Simulation summary

## rock-salt AlP (Fm-3m)
PBE results
N(E) within ~0.2 eV of E<sub>F</sub>: 0.339 states/eV per atom
mean Fermi velocity ⟨v<sub>F</sub>⟩: 6.496 10⁵ m/s
ΔE relative to the ZB phase: 287.8 meV/atom

## In<sub>2</sub>Ga<sub>2</sub>SbBi<sub>3</sub> (Pm, No. 6), (001) biaxial strain, ε = -3.6%
WC results
remark: doubtful
N(E) within ~0.2 eV of E<sub>F</sub>: 0.365 states/eV per atom

## M'-TaYO<sub>4</sub> (P2/c, No. 13), (010) biaxial strain, ε = +2%
PBEsol results
remark: doubtful: the result may have an error that comes from the set-up or the analysis
conduction-band effective mass: 1.73 m_0

## Ga<sub>2</sub>NP (P3m1, No. 156)
r2SCAN results
a: 3.514 Å
c-axis lattice parameter: 5.835 Å
crystal density: 4.908 g cm⁻³
average nearest-neighbor distance ⟨d<sub>NN</sub>⟩: 2.067 Å
shortest N–neighbor distance in the first coordination shell: 1.957 Å
maximum first-shell N–neighbour separation r<sub>max</sub>: 2.102 Å

## cubic TiSrO<sub>3</sub> (Pm-3m, No. 221), at p = 2 GPa
TPSS results
remark: doubtful
hole eff. mass (directional harmonic avg.): 1.124 m_0

## tetragonal WO<sub>3</sub> (P4/nmm, No. 129), under uniaxial strain of +1.5% in the [001] direction
PBEsol results
volume per atom: 14.1 Å³/atom
experimental value: unstrained WO3 (P4/nmm): volume = 13.83 Å³/atom (diffraction)

## Y2Cl3 (C2/m), +2.4% biaxial strain in the (001) plane
PBE results
strain energy: 2.567 meV/atom
direction-averaged in-plane stress σ<sub>ip</sub> (positive for tension): 0.965 GPa

## Al4PAs2Sb (Cm)
PBE+D3(BJ) results
remark: doubtful
conduction-band effective mass: 0.33 m_0

## ZrTe (P-6m2, No. 187)
optB86b-vdW results
total-energy difference E − E_Pnma: -29.34 meV/atom

## Mn<sub>5</sub>MgS<sub>3</sub>Se<sub>3</sub> (P3m1, No. 156)
revPBE results
hole eff. mass (directional harmonic avg.): 0.456 m_0
largest atomic spin magnetic moment: 4.639 Bohr magnetons

## W<sub>3</sub>NbTa<sub>2</sub> (Cmmm, No. 65), (001) biaxial strain, ε = +2%
r2SCAN results
volume per atom: 17.1 Å³/atom

## Rh<sub>2</sub>La<sub>3</sub> (R-3, No. 148)
PET-OMat-S (machine-learned potential) results
volume per atom: 26.8 Å³/atom